Compound & Symmetry & Theory & V/N [Å^3/atom] & lab value \\
\hline
BaGa2O4 & P63 & r2SCAN & 15.8 & - \\
trigonal Fe5Ge & P-3m1, #164 & r2SCAN & 12.0 & - \\
tetragonal Ca6CdMnO8 & P4/mmm, #123 & r²SCAN+U & 13.3 & - \\
thortveitite-type scandium pyrogermanate & C2/m, #12 & r²SCAN0 & 12.3 & - \\
trigonal GaThSbO6 & P312, #149 & r2SCAN & 13.0 & - \\
orthorhombic bismuth zinc oxyborate & Pba2, #32 & r2SCAN & 12.2 & volume 12.13 Å³/atom (293 K, diffraction) \\
orthorhombic SrCoGa4 & Pmma, #51 & r2SCAN & 18.4 & - \\
triclinic Na4Ni5O10 & P-1, #2 & r²SCAN+U & 10.2 & - \\
NaNi4(CO3)3(OH)3·3H2O & P63 & r²SCAN+U & 8.8 & - \\
tetragonal ThScSn & I4/mmm, #139 & r2SCAN & 28.0 & - \\
tetragonal Hf2IrN2 & I4/mmm, #139 & r2SCAN & 12.3 & - \\
hexagonal DyNi3Be2 & P6/mmm, #191 & r2SCAN & 12.1 & - \\
monoclinic Ga2Te2Se & Cc, #9 & r²SCAN+rVV10 & 29.4 & - \\
triclinic Cu5Au4Al & P-1, #2 & r2SCAN & 14.2 & - \\
monoclinic AgGaSeS & Cc, #9 & r²SCAN+rVV10 & 22.7 & - \\
PtSnS & P213 & r2SCAN & 19.5 & - \\